Simulation summary

Q: What does HSE06 give for monoclinic CuAgSiSSe2 in P21, monoclinic?
A: The unit-cell edge length a is 6.883 Å, the b is 6.317 Å, the unit-cell parameter c is 6.889 Å, the ρ_calc is 4.979 g/cm³, the average nearest-neighbor distance is 2.297 Å and the cell angle beta (conventional cell) is 119.9 °.

Q: What does r2SCAN+D3(BJ) give for trigonal TaMo3S7Te in P3m1, trigonal?
A: The unit-cell edge length a is 3.252 Å, the unit-cell parameter c is 24.88 Å, the ρ_calc is 5.982 g/cm³, the average nearest-neighbor distance is 2.446 Å, the shortest Mo–X distance (X in the first shell) is 2.391 Å and the longest Mo–neighbour distance in the first coordination sphere is 2.421 Å.

Q: What does r2SCAN give for tetragonal CrFePt6 in P4/mmm, tetragonal (+0.8% biaxial strain in the (110) plane)?
A: The unit-cell edge length a is 5.502 Å, the unit-cell parameter c is 3.936 Å, the ρ_calc is 17.82 g/cm³, the average nearest-neighbor distance is 2.743 Å, the shortest Pt–X distance (X in the first shell) is 2.735 Å and the longest Pt–neighbour distance in the first coordination sphere is 2.791 Å.

Task: estimate the r2SCAN result for tetragonal Nb3W4Mo in I4/mmm, tetragonal (at 2.5 GPa).
Answer: unit-cell edge length a 4.522 Å, unit-cell parameter c 25.65 Å, ρ_calc 14.06 g/cm³, average nearest-neighbor distance 2.765 Å, shortest Nb–X distance (X in the first shell) 2.754 Å and longest Nb–neighbour distance in the first coordination sphere 2.791 Å

Q: What does r2SCAN give for orthorhombic PbZn2SnS4 in Pmmm, orthorhombic?
A: The unit-cell edge length a is 3.899 Å, the b is 5.507 Å, the unit-cell parameter c is 7.837 Å, the ρ_calc is 5.772 g/cm³ and the average nearest-neighbor distance is 2.737 Å.

Q: What does r2SCAN give for rhombohedral RhFeNi2O6 in R3, rhombohedral (R3 order with 75% unlike pairs)?
A: The unit-cell edge length a is 4.990 Å, the unit-cell parameter c is 13.55 Å, the ρ_calc is 6.342 g/cm³ and the average nearest-neighbor distance is 1.940 Å.

Task: estimate the HSE06+D3 result for trigonal InGa7Se5S3 in P3m1, trigonal (at 3 GPa).
Answer: unit-cell edge length a 3.671 Å, unit-cell parameter c 30.59 Å, ρ_calc 5.089 g/cm³, average nearest-neighbor distance 2.408 Å, shortest S–X distance (X in the first shell) 2.347 Å and longest S–neighbour distance in the first coordination sphere 2.463 Å

Q: What does PBE+U give for orthorhombic Ba5V4NiO15 in Cmmm, orthorhombic?
A: The unit-cell edge length a is 5.671 Å, the b is 28.23 Å and the unit-cell parameter c is 4.024 Å.

Task: estimate the r2SCAN result for hexagonal ZrNbP2 in P-6m2, hexagonal (at 5 GPa).
Answer: unit-cell edge length a 3.501 Å, unit-cell parameter c 6.332 Å, ρ_calc 6.078 g/cm³, average nearest-neighbor distance 2.543 Å and average distance from the P site to its 8 nearest neighbors 2.718 Å

Task: estimate the HSE06 result for rhombohedral Ag4CuCl5 in R3m, rhombohedral (+0.8% biaxial strain in the (0001) plane).
Answer: unit-cell edge length a 4.156 Å, unit-cell parameter c 52.20 Å, ρ_calc 4.290 g/cm³, average nearest-neighbor distance 2.528 Å, shortest Cl–X distance (X in the first shell) 2.351 Å and longest Cl–neighbour distance in the first coordination sphere 2.613 Å

Task: estimate the r2SCAN+rVV10 result for trigonal Pt3S2Se2Te2 in P3m1, trigonal.
Answer: unit-cell edge length a 3.783 Å, unit-cell parameter c 15.68 Å, ρ_calc 9.080 g/cm³, average nearest-neighbor distance 2.529 Å, shortest Te–X distance (X in the first shell) 2.613 Å and longest Te–neighbour distance in the first coordination sphere 2.630 Å

Task: estimate the r2SCAN result for monoclinic HfTiSiGe in P21/m, monoclinic (+2.4% biaxial strain in the (001) plane).
Answer: unit-cell edge length a 5.304 Å, b 3.783 Å, unit-cell parameter c 7.234 Å, ρ_calc 8.041 g/cm³, average nearest-neighbor distance 2.602 Å and shortest Si–X distance (X in the first shell) 2.442 Å

Task: estimate the PBEsol result for rhombohedral GdYP2 in R-3m, rhombohedral (-2.4% biaxial strain in the (0001) plane).
Answer: unit-cell edge length a 3.884 Å, unit-cell parameter c 19.87 Å, ρ_calc 5.911 g/cm³, average nearest-neighbor distance 2.785 Å, shortest P–X distance (X in the first shell) 2.782 Å and longest P–neighbour distance in the first coordination sphere 2.793 Å

Q: What does HSE06 give for tetragonal Cd2OSe in P4/nmm, tetragonal?
A: The unit-cell edge length a is 4.286 Å, the unit-cell parameter c is 8.269 Å, the ρ_calc is 6.993 g/cm³ and the average nearest-neighbor distance is 2.336 Å.

Q: What does r2SCAN give for trigonal Ba5V5O14 in P-3m1, trigonal (+1% biaxial strain in the (0001) plane)?
A: The unit-cell edge length a is 5.832 Å, the unit-cell parameter c is 11.98 Å, the ρ_calc is 5.484 g/cm³, the average nearest-neighbor distance is 2.040 Å, the shortest O–X distance (X in the first shell) is 1.700 Å and the longest O–neighbour distance in the first coordination sphere is 2.012 Å.
Experimentally, unstrained Ba5V5O14 (P-3m1) has a = 5.78, c = 11.897 Å (powder, Guinier XRD).

Q: What does PBEsol give for tetragonal BaSrTi2Sn4O12 in I4mm, tetragonal (+2% biaxial strain in the (001) plane)?
A: The unit-cell edge length a is 5.743 Å, the unit-cell parameter c is 15.98 Å, the ρ_calc is 6.222 g/cm³, the average nearest-neighbor distance is 2.104 Å, the shortest Ba–X distance (X in the first shell) is 2.735 Å and the longest Ba–neighbour distance in the first coordination sphere is 2.945 Å.